First-principles data

With r2SCAN+rVV10, we obtain for tetragonal Cs2I5Pt (P4/mmm) a V/N of 44.3 Å³/atom.
With r2SCAN+D4, we obtain for rhombohedral AsAu3I (R-3m) a V/N of 28.6 Å³/atom.
With r2SCAN, we obtain for Co3Sn2S2 (R-3m) a V/N of 15.4 Å³/atom. In the lab, Co3Sn2S2 (R-3m) shows a volume of 15.54 Å³/atom (diffraction).
Calculations on delafossite CuO2Y (R-3m) with r2SCAN+rVV10 yield a V/N of 15.2 Å³/atom.
Calculations on monoclinic CoFeSc4Si4 (Cm) with r2SCAN yield a V/N of 16.2 Å³/atom.
Calculations on Na5P3S10 (C2) with r2SCAN+rVV10 yield a V/N of 23.4 Å³/atom.
With r2SCAN+D4, we obtain for orthorhombic BiCdIO2 (Amm2) a V/N of 21.6 Å³/atom.
Calculations on tetragonal Ni8V (I4/mmm) with r2SCAN+rVV10 yield a V/N of 10.5 Å³/atom.
Calculations on BaMnO(BO3) (Pnma) with r2SCAN+U+rVV10 yield a V/N of 12.6 Å³/atom.
With r2SCAN+rVV10, we obtain for LuAgTe2 (P-421m) a V/N of 28.1 Å³/atom.
Calculations on RhAcN (P42/mmc) with r2SCAN yield a V/N of 19.4 Å³/atom.
Calculations on cubic LaSn (Pm-3m) with PBE yield a V/N of 31.3 Å³/atom.
With r2SCAN, we obtain for orthorhombic GdI2O4Re (C222_1) a V/N of 24.4 Å³/atom.
Calculations on cubic NiPt6Si (Fm-3m) with r2SCAN yield a V/N of 14.4 Å³/atom.
Calculations on K2HgSnTe4 (I-42m) with r2SCAN+rVV10 yield a V/N of 33.8 Å³/atom.
With r2SCAN+rVV10, we obtain for orthorhombic Br3CsTi (Cmcm) a V/N of 31.3 Å³/atom. As measured, Br3CsTi (P63/mmc) has a volume of 32.27 Å³/atom (diffraction).